Calculated properties

Zn4SSeTe2 (Cm) by PET-OMat-S (machine-learned potential) (remark: without LO-TO splitting) -> highest-frequency Γ mode without LO–TO splitting 277 cm-1
Y6InSnC2 (Fm-3m) by r2SCAN meta-GGA (remark: without LO-TO splitting) -> highest-frequency Γ mode without LO–TO splitting 488 cm-1
Ta3Nb5Au2 (Amm2), at 8 GPa by GGA-PBEsol (remark: without LO-TO splitting) -> highest-frequency Γ mode without LO–TO splitting 236 cm-1
ZrRu2N3 (P4/mmm) by PET-OMat-S (machine-learned potential) (remark: without LO-TO splitting) -> highest-frequency Γ mode without LO–TO splitting 538 cm-1
AlSb (P6₃/mmc), ε_biax = +1% in the (0001) plane by HSEsol (remark: without LO-TO splitting) -> highest-frequency Γ mode without LO–TO splitting 309 cm-1; vs expt.: unstrained AlSb (F-43m): highest zone-centre phonon 319 cm⁻¹ (infrared reststrahlen reflectivity)
Zn₃CdSeTe₃ (R3m) by GGA-PBEsol (remark: without LO-TO splitting) -> highest-frequency Γ mode without LO–TO splitting 218 cm-1
Li₃Cs₂At₅ (C2/m), ε_biax = +3.6% in the (100) plane, all other strains zero by r2SCAN meta-GGA (remark: without LO-TO splitting) -> highest-frequency Γ mode without LO–TO splitting 270 cm-1
Ta2NbCN2 (Ama2) by GGA-PBEsol (remark: without LO-TO splitting) -> highest-frequency Γ mode without LO–TO splitting 740 cm-1